formula, symmetry, case, lab value, method, remark, result
Ag1 Pd2 Sn1, No. 225, -, -, DFT-r2SCAN, -, heat of formation -0.4 eV per atom
V4MoAl, P4/mmm, at 6 GPa, -, DFT-PBEsol, -, volume 13 A^3/atom
O2 Si1, No. 4, at 4 GPa, O2 Si1 (P3221) at ambient pressure: volume 12.56 Å³/atom (diffraction), PET-OMat-S (machine-learned potential), -, volume 13 A^3/atom
S1 Se7 Sn3 W1, No. 6, -, -, r2SCAN+rVV10, -, heat of formation -0.3 eV per atom
Zr3TiSe2Te6, P2/m, +1% biaxial strain in the (001) plane, -, r2SCAN+D3(BJ), -, volume 29 A^3/atom
In2 Mg1 O4, No. 74, -, -, DFT-r2SCAN, without LO-TO splitting, highest optical phonon frequency at Γ 666 1/cm
Sn2Ge2Se3Te, Pm, +1.5% uniaxial strain along [010], -, r2SCAN+rVV10, without LO-TO splitting, highest optical phonon frequency at Γ 211 1/cm
Al4 Nb1 Zr1, No. 216, -0.5% (001) biaxial strain, -, DFT-r2SCAN, -, DOS near EF (about ±0.2 eV) 0.357 states/eV per atom; strain energy 0.821 meV/atom; average of the two in-plane principal stresses (tension taken as positive) -1.600 GPa
rutile SnO2, P42/mnm, -, band gap 3.6 eV (bulk), GW (G₀W₀@r2SCAN), -, computed energy band gap 3.0 eV
Ge1 In4 S2 Si1 Te4, No. 38, -, -, DFT-PBEsol, -, cell length a 5.910 Å; lattice parameter b 5.904 Å; lattice constant c 17.62 Å; density 6.128 g/cm^3; mean nearest-neighbour (NN) spacing 2.753 Å; distance from silicon to the closest atom in its first coordination shell 2.313 Å
Ac1 Cs1 Te2, No. 166, -, -, DFT-PBEsol, -, static k value 12
C1 Nb1 Sn1 Ti1, No. 164, -, -, SCAN+rVV10, -, DOS near EF (about ±0.2 eV) 0.440 states/eV per atom
In1 Te1, No. 225, +2.4% (111) biaxial strain, -, DFT-PBEsol, -, wavenumber of the lowest-lying optical phonon at the Brillouin zone centre (negative if imaginary) 82.55 1/cm
Ag1 Ca1 Cl1 S1, No. 166, -, -, rVV10, -, electron effective mass m* 0.42 m_e
Ag1 Pt5 Ta2, No. 123, -, -, DFT-r2SCAN, -, volume 16 A^3/atom
O1 Rb1, No. 64, -, -, DFT-r2SCAN, -, static k value 6